Within GGA-PBEsol, Si3C2Sn in P3m1 is found to have an average volume per atom of 15.1 Å3/atom.

When C7H6N4S (P-1) at ambient pressure is measured, the volume is 11.13 Å³/atom (100 K, diffraction). Within PET-OMat-S+D3(BJ) (machine-learned potential), C$_{7}$H$_{6}$N$_{4}$S in No. 2 (at 1 GPa) is found to have an average volume per atom of 10.0 Å3/atom.

Within PET-OMAD-S (machine-learned potential), AlCu$_{5}$Ni$_{2}$ in No. 12 (at 15 GPa) is found to have an average volume per atom of 10.5 Å3/atom.

Within r2SCAN meta-GGA, AuMn$_{3}$N in No. 115 (-3% biaxial strain in the (110) plane) is found to have an average volume per atom of 12.7 Å3/atom.

Within HSE06 hybrid DFT, Ni$_{7}$PtSn$_{8}$ in No. 164 (-1.5% uniaxial strain along [1-100]) is found to have an average volume per atom of 17.3 Å3/atom.

Within HSE06 hybrid DFT, K2Sb2SSe3 in P1 (at 8 GPa) is found to have an average volume per atom of 23.9 Å3/atom.

In experiments on unstrained Bi (R-3m), the volume is 35.38 Å³/atom (diffraction). Within HSE06 hybrid DFT, elemental bismuth-IV (-0.75% biaxial strain in the (010) plane) is found to have an average volume per atom of 31.4 Å3/atom.

Ba$_{2}$Ge$_{2}$NiO$_{7}$ in No. 113 was studied in GGA-PBEsol, where its average volume per atom equals 16.0 Å3/atom.